Simulation summary

Calculations on Ba2TiPbO6 [Amm2] (-0.75% biaxial strain in the (001) plane) with MACE-MPA-0 (machine-learned potential) yield a volume of 15.2 Å³ per atom.

Calculations on perovskite CsCaF₃ (-1% biaxial strain in the (001) plane) with LDA yield a volume of 17.1 Å³ per atom.

Calculations on fcc Co (spins alternating (111) planes) with PBEsol yield a volume of 9.9 Å³ per atom. In the lab, Co (Fm-3m) shows a volume of 11.17 Å³/atom (diffraction).

With PBEsol, we obtain for InSb-I a volume of 35.7 Å³ per atom. When InSb (F-43m) is measured, the volume is 34.12 Å³/atom (diffraction).

Calculations on the lithium aluminum gallium oxide Li₄AlGa₃O₈ [P1] (+1.2% biaxial strain in the (001) plane) with r2SCAN yield a volume of 10.7 Å³ per atom.

With PET-OMAD-S (machine-learned potential), we obtain for Cu₆SbAsS₈ [Pm] (-1.2% biaxial strain in the (100) plane) a volume of 18.1 Å³ per atom.

With PET-MAD-S 1.6 (machine-learned potential), we obtain for ScAgC2 [P4/nmm] (at 6 GPa) a volume of 12.3 Å³ per atom.

Calculations on body-centered cubic Ni with PBE yield a volume of 11.0 Å³ per atom. In experiments on Ni (Fm-3m), the volume is 10.94 Å³/atom (293 K, diffraction).

Calculations on Hg₇S₅Se₂ [R3m] with PET-OMat-S+D3(BJ) (machine-learned potential) yield a volume of 26.9 Å³ per atom.

With PET-OMAD-S (machine-learned potential), we obtain for CuRh₂N₂Cl₂ [R3m] (+1.5% biaxial strain in the (11-20) plane) a volume of 14.0 Å³ per atom.

With LDA, we obtain for TaS2 [Pa-3] a volume of 17.7 Å³ per atom. When TaS2 (Fmm2) is measured, the volume is 35.06 Å³/atom (diffraction).

With PET-MAD-S 1.6 (machine-learned potential), we obtain for ScGa2N3 [Cm] a volume of 12.4 Å³ per atom.

With PBE, we obtain for ordered Mg₀.₅Zn₀.₅O [P3m1] (+2.4% biaxial strain in the (0001) plane) a volume of 12.5 Å³ per atom.

With SevenNet-l3i5 (machine-learned potential), we obtain for the silver zinc lead sulfide Ag₂ZnPbS₄ [I-42m] (+2.4% biaxial strain in the (100) plane) a volume of 24.4 Å³ per atom.

Calculations on tetragonal ZrOS with LDA yield a volume of 13.1 Å³ per atom. Experimentally, ZrOS (P213) has a volume of 15.40 Å³/atom (diffraction).

With PBEsol, we obtain for Ge3Si3N8 [Pm] (+0.8% biaxial strain in the (010) plane) a volume of 11.5 Å³ per atom.